First-principles data

* SrNiMnGe2 (I-4m2): r²SCAN calculated energy band gap 0.00 eV
* zirconium triselenide (Cmcm), under 4.5 GPa: rev-vdW-DF2 cell volume per atom 21.6 Å3/atom [experiment: ZrSe3 (P21/m) at ambient pressure: volume = 23.74 Å³/atom (diffraction)]
* Co3Ru2Si10 (R-3m): PET-OMat-S (machine-learned potential) (remark: without LO-TO splitting) highest-frequency Γ mode without LO–TO splitting 353 cm-1
* C12H4I4O2S4 (P-1): rVV10 cell volume per atom 16.7 Å3/atom [experiment: volume = 17.76 Å³/atom (300 K, diffraction)]
* C10H8Cl2CuI2N2 (P-1): HSE06+D3(BJ) (remark: doubtful) m_h* (harmonic average over directions) 1.711 m₀
* SnAg2SiTe4 (P1), +4.5% strain along the [010] axis, no transverse cell relaxation: GGA-PBEsol energy difference ΔE with respect to the unstrained lattice 6.584 meV atom⁻¹, stress along the uniaxial loading direction (positive for tension) 1.440 GPa
* Al4InAs4Sb (I-4m2): HSE calculated energy band gap 1.62 eV
* GaCd2AgSe4 (Cm), (010) in-plane biaxial strain of +2%: BLYP energy difference ΔE with respect to the unstrained lattice 4.519 meV atom⁻¹, average in-plane stress (σ_xx + σ_yy)/2 (tensile > 0) 1.200 GPa
* Ta2Ru7Co (P3m1): r²SCAN magnetization M 0.14 μB per atom
* FeHf2N (P63/mmc): PET-OMat-S (machine-learned potential) G_VRH 79.72 GPa, modulus of elasticity (Hill average) 203.4 GPa, elastic stiffness c11 275.1 GPa, elastic stiffness c12 108.0 GPa, elastic stiffness c13 83.18 GPa, elastic stiffness c33 264.3 GPa
* Ru7Co (Fm-3m): HSE (remark: doubtful: it includes the strain energy of another functional's geometry) E_f 0.29 eV atom⁻¹
* GaBaO3 (Pm-3m): LDA ν (Hill average) 0.353, speed of sound (longitudinal, polycrystalline) 5.642 km/s, isotropic aggregate V_S 2.692 km/s, Debye temperature derived from elastic moduli 390.9 K
* Ga2Ag2STe3 (Pm), P1 configuration, 50% heteroatomic pairs: TASK DOS within ~0.4 eV of E_F 0.162 states/eV per atom
* cesium platinum iodide (Fm-3m), (111) in-plane biaxial strain of +0.75%: PET-MAD-S 1.6 (machine-learned potential) energy difference ΔE with respect to the unstrained lattice 0.290 meV atom⁻¹, average in-plane stress (σ_xx + σ_yy)/2 (tensile > 0) 0.146 GPa
* cesium uranate (Cmmm), +1% uniaxial deformation along [100]: r²SCAN+SOC calculated lowest direct bandgap 1.988 eV
* L21-AlNi2Ti: MACE-MPA-0 (machine-learned potential) cell volume per atom 12.7 Å3/atom
* Ag2AuSe2 (C2/m): r²SCAN cell volume per atom 23.9 Å3/atom
* NiCuO2 (R-3m): r²SCAN E_f -0.96 eV atom⁻¹
* MgCd4Zn3S8 (P3m1), +1.6% uniaxial strain along [0001]: r²SCAN cell volume per atom 23.0 Å3/atom
* C4H6N10 (P21/c): r²SCAN+D3(BJ) lattice constant a 3.500 Å, b lattice parameter 12.08 Å, cell length c 8.766 Å, mass per unit volume 1.808 g/cc, mean nearest-neighbour distance 1.173 Å, conventional-cell β 105.8 deg [experiment: a = 3.56, b = 12.128 Å (single crystal, 193 K, single-crystal X-ray diffraction, on the paper's own axes)]
* SrNaSb (P63/mmc), -0.5% uniaxial deformation along [1-100]: SCAN+rVV10 energy difference ΔE with respect to the unstrained lattice 0.029 meV atom⁻¹, stress along the uniaxial loading direction (positive for tension) -0.047 GPa
* BiLa2As (P4/mmm), under 1.5 GPa: GGA-PBEsol cell volume per atom 31.2 Å3/atom
* BaRa2In3Si3H3 (R3): r²SCAN mass per unit volume 5.792 g/cc, mean nearest-neighbour distance 2.317 Å, lattice constant a 7.847 Å, cell length c 16.47 Å, avg. 1NN shell distance (In site) 1.960 Å
* HfRuRhIn (P-43m): r²SCAN-L (remark: doubtful: it includes the strain energy of another functional's geometry) total energy with respect to the F-43m-ordered phase -8.256 meV atom⁻¹